{"compound": "Hg2CdTe2S", "space_group": "Imm2, orthorhombic", "method": "r²SCAN+rVV10", "rigidity modulus [GPa]": 14, "E [GPa]": 38}
{"compound": "Ba5Bi2Te2S6", "space_group": "P-3m1, trigonal", "method": "r²SCAN+rVV10", "rigidity modulus [GPa]": 22, "E [GPa]": 55}
{"compound": "Mg2ZnTe3", "space_group": "Cc, monoclinic", "method": "r²SCAN+rVV10", "rigidity modulus [GPa]": 16, "E [GPa]": 43}
{"compound": "LiIr3", "space_group": "P63/mmc", "system": "no spin", "method": "r²SCAN", "rigidity modulus [GPa]": 73.8, "E [GPa]": 203}
{"compound": "CsCl-type ruthenium monoaluminide", "experiment": "shear modulus 106 GPa (polycrystal, experimental column of Table 8), Young's modulus 267 GPa (B2)", "method": "r²SCAN", "rigidity modulus [GPa]": 116.2, "E [GPa]": 297}
{"compound": "CaMnFeGe2", "space_group": "I-4m2, tetragonal", "method": "r²SCAN", "rigidity modulus [GPa]": 46, "E [GPa]": 116}
{"compound": "Ruddlesden-Popper Sr3Cr2O7", "method": "r²SCAN+U", "rigidity modulus [GPa]": 82, "E [GPa]": 207}
{"compound": "CuHg2AlS4", "space_group": "I-42m", "method": "r²SCAN", "rigidity modulus [GPa]": 21, "E [GPa]": 59}
{"compound": "wurtzite manganese monoxide", "space_group": "P63mc, hexagonal", "experiment": "MnO (Fm-3m): shear modulus 67.6 GPa (350 K); MnO (cubic, Fm-3m): Young's modulus 173 GPa (polycrystal, 293 K, isotropic average from single-crystal data)", "method": "r²SCAN+U", "rigidity modulus [GPa]": 26, "E [GPa]": 72}
{"compound": "Cd2ZnTe2Se", "space_group": "Cmc21, orthorhombic", "method": "r²SCAN+rVV10", "rigidity modulus [GPa]": 17, "E [GPa]": 45}
{"compound": "BeSeO4 (beryllium selenate)", "space_group": "I-4, tetragonal", "method": "r²SCAN", "rigidity modulus [GPa]": 29, "E [GPa]": 68}
{"compound": "InVO2", "space_group": "C2/m, monoclinic", "method": "r²SCAN+U", "rigidity modulus [GPa]": 65, "E [GPa]": 169}
{"compound": "perovskite erbium nickelate", "space_group": "Pnma, orthorhombic", "method": "r²SCAN", "rigidity modulus [GPa]": 93, "E [GPa]": 243}
{"compound": "MoFe2B4", "space_group": "Immm, orthorhombic", "experiment": "Young's modulus 404 GPa (nanoindentation)", "method": "r²SCAN", "rigidity modulus [GPa]": 193, "E [GPa]": 465}
{"compound": "Li2Ni3Zn4", "space_group": "P-3m1, trigonal", "method": "PBEsol", "rigidity modulus [GPa]": 41, "E [GPa]": 110}
{"compound": "Mg6VO8", "space_group": "Fm-3m, cubic", "method": "r²SCAN+U", "rigidity modulus [GPa]": 95, "E [GPa]": 235}
{"compound": "orthorhombic Ca3Mn2O7", "space_group": "Cmc21, orthorhombic", "method": "r²SCAN+U", "rigidity modulus [GPa]": 87, "E [GPa]": 222}
{"compound": "BaNi2Cu3", "space_group": "P6/mmm, hexagonal", "method": "r²SCAN", "rigidity modulus [GPa]": 39, "E [GPa]": 103}
{"compound": "CoNi", "space_group": "R-3m", "experiment": "CoNi (fcc, Fm-3m): shear modulus 69.6 GPa, Young's modulus 183.4 GPa (tensile test)", "method": "r²SCAN", "rigidity modulus [GPa]": 100, "E [GPa]": 261}
{"compound": "Sc6Co2Sn", "space_group": "Immm, orthorhombic", "method": "r²SCAN", "rigidity modulus [GPa]": 43, "E [GPa]": 108}
{"compound": "BaYCuFeO5", "space_group": "P4mm, tetragonal", "method": "r²SCAN", "rigidity modulus [GPa]": 66, "E [GPa]": 168}
{"compound": "Sc3Au5", "space_group": "P4/mmm", "method": "r²SCAN", "rigidity modulus [GPa]": 47, "E [GPa]": 125}
{"compound": "Zr3S", "space_group": "P42/n, tetragonal", "method": "r²SCAN", "rigidity modulus [GPa]": 61, "E [GPa]": 157}
{"compound": "B2 YIr", "space_group": "Pm-3m", "method": "r²SCAN", "rigidity modulus [GPa]": 46, "E [GPa]": 124}